- BiAs₃S₆ [#11], two-dimensional (2D) nanosheet, 1L: HSE06+D3 E_vac − E_CBM 4.2 eV
- La₂PdNiSb₂ [#187]: DFT-r2SCAN DOS within ~0.2 eV of EF 0.409 states/eV per atom
- LaRhGa [P4/nmm], (100) surface, 4.3 Å film: DFT-PBEsol DOS within ~0.2 eV of EF 0.983 states/eV per atom
- MnCr₂GeS₆ [#146], Sb_S (site 2 of 2), 1 out of 18: PBEsol+DMFT largest paramagnetic-state d-shell local moment at long times 3.666 μ_B, maximum short-time (τ = 0) d-shell moment 3.818 μ_B
- NaAgC2 [P4/mmm], neutral Ag interstitial, 32-atom cell: DFT (LDA) (remark: doubtful) net μ_spin per cell 0.000 μ_B, largest atomic spin magnetic moment 0.000 μ_B
- Nb7S12 [C2/m]: r²SCAN+D3(BJ) mean layer spacing 12.28 angstrom
- SrCaTe₄ [#125]: DFT-HSE06 unit-cell edge length a 6.942 angstrom, c-axis length 8.239 angstrom, ρ 5.337 g/cc, average distance from each atom to its closest neighbor 2.974 angstrom, shortest interatomic contact 2.771 angstrom
- In3NP2 [Cmc21], (110) surface, 7.7 Å film: DFT-r2SCAN ionisation energy 5.5 eV
- Rb₂PdN₂O₄Cl₂ [#64]: DFT-HSE06 unit-cell edge length a 15.24 angstrom, b 7.799 angstrom, c-axis length 7.994 angstrom, ρ 3.079 g/cc, average distance from each atom to its closest neighbor 1.835 angstrom, shortest interatomic contact 1.226 angstrom; vs measured: a = 15.123, b = 7.75, c = 7.776 Å (diffraction, on the paper's own axes)
- AlB7N4P4 [Cm], sheet, 1 layer: DFT (LDA) (remark: doubtful: it includes the strain energy of another functional's geometry) formation energy from the elements -0.5 eV atom⁻¹
- orthorhombic BaVS₃: DFT-PBEsol DOS within ~0.2 eV of EF 0.587 states/eV per atom, degree of spin polarisation around EF 77.39 %, largest atomic spin magnetic moment 0.481 μ_B
- TiPd₇Cu₄ (101̄0) surface [#164], 11.1 Å thick film: DFT-r2SCAN average distance from each atom to its closest neighbor 2.507 angstrom, shortest interatomic contact 2.446 angstrom
- Ir2Sn [Pnma]: DFT-PBEsol DOS within ~0.4 eV of EF 0.552 states/eV per atom
- WAlO4 [C2/m], P substituting for O (site 3 of 3), 1 in 24: r²SCAN+D3(BJ) (remark: doubtful: it includes the strain energy of another functional's geometry) substitution energy E_sub 9.4 eV
- Au2AgZn [R-3m], (11-20) surface, 4.3 Å film: DFT-HSE06 (remark: doubtful: it includes the strain energy of another functional's geometry) surface energy 0.9 J m-2
- Hf₂NbAl [#123], Nb_Hf×, supercell of 32 atoms: optPBE-vdW DOS within ~0.4 eV of EF 0.936 states/eV per atom
- Ba₂SrZn [#123], Sr_Ba×, supercell of 32 atoms: DFT (LDA) DOS within ~0.4 eV of EF 0.938 states/eV per atom
- Mg₃ZnIn (100) surface [#12], 10.0 Å thick film: DFT-r2SCAN surface energy 0.6 J m-2
- Al2Si2O7 [C2/m], (010) surface, 8.1 Å film: vdW-DF3-opt2 E_vac − E_CBM 3.3 eV
- Ge₆SnSe₈ [#148]: SOGGA computed direct band gap 0.459 eV
- La₂CrAl₃ [#194], W_Cr, 1 out of 6: DFT-HSE06 (remark: doubtful: it includes the strain energy of another functional's geometry) substitution energy E_sub 1.1 eV
- Au₈Zn₂Sn (100) surface [#12], 21.2 Å thick film: DFT-HSE06 computed electronic band gap 0.0 eV
- TiSi7C8 [Cm], neutral Ti interstitial, 64-atom cell, from the pure elements: DFT-HSE06 defect formation energy 4.7 eV
- La₂MnAuN [#123], Co_Mn, 25% Co substitution: r²SCAN+rVV10 DOS within ~0.4 eV of EF 0.626 states/eV per atom, degree of spin polarisation around EF -2.25 %, net μ_spin per cell 11.43 μ_B, largest atomic spin magnetic moment 3.342 μ_B